Simulation summary

Task: estimate the r2SCAN result for Ti2Ir2ZnSn2 (R3m, No. 160).
Answer: volume 17.4 Å³ per atom

Task: estimate the r2SCAN result for Zr4C3N (Pm-3m, No. 221).
Answer: volume 12.8 Å³ per atom

Task: estimate the r2SCAN result for CaSO4 (I41/amd).
Answer: volume 12.4 Å³ per atom
Measurements on CaSO4 (Cmcm) find a volume of 12.73 Å³/atom (diffraction).

Q: What does r2SCAN give for ScZr3Ni2 (Cmmm, No. 65)?
A: The volume is 18.4 Å³ per atom.

Q: What does r2SCAN give for La2ZnO4 (I4/mmm, No. 139)?
A: The volume is 14.6 Å³ per atom.

Q: What does r2SCAN+rVV10 give for GeIBr (Pnma, No. 62)?
A: The volume is 32.4 Å³ per atom.

Task: estimate the r2SCAN result for KTl(SeH)2 (I4/m, No. 87).
Answer: volume 23.3 Å³ per atom

Task: estimate the r2SCAN result for Mg2PtZn (Fm-3m, No. 225).
Answer: volume 16.1 Å³ per atom

Q: What does r2SCAN+rVV10 give for VOBrCl (C2, No. 5)?
A: The volume is 19.9 Å³ per atom.

Q: What does optB86b-vdW give for Ba4P2I (R-3m, No. 166)?
A: The volume is 43.3 Å³ per atom.

Task: estimate the r2SCAN+rVV10 result for Mo2In9S4 (P-3m1).
Answer: volume 22.7 Å³ per atom

Task: estimate the r2SCAN+D4 result for nitronium nitrate (N2O5).
Answer: volume 11.6 Å³ per atom
In the lab, it shows a volume of 11.89 Å³/atom (diffraction).

Task: estimate the r2SCAN result for rhombohedral BiI3.
Answer: volume 46.4 Å³ per atom
When it is measured, the volume is 42.23 Å³/atom (diffraction).

Q: What does r2SCANh give for NaLi2H3 (P-3m1)?
A: The volume is 9.9 Å³ per atom.

Task: estimate the r2SCAN result for Ni3CdZn2 (R3m, No. 160).
Answer: volume 13.1 Å³ per atom

Q: What does r2SCAN+D4 give for Si2OCl2 (C2/m, No. 12)?
A: The volume is 25.1 Å³ per atom.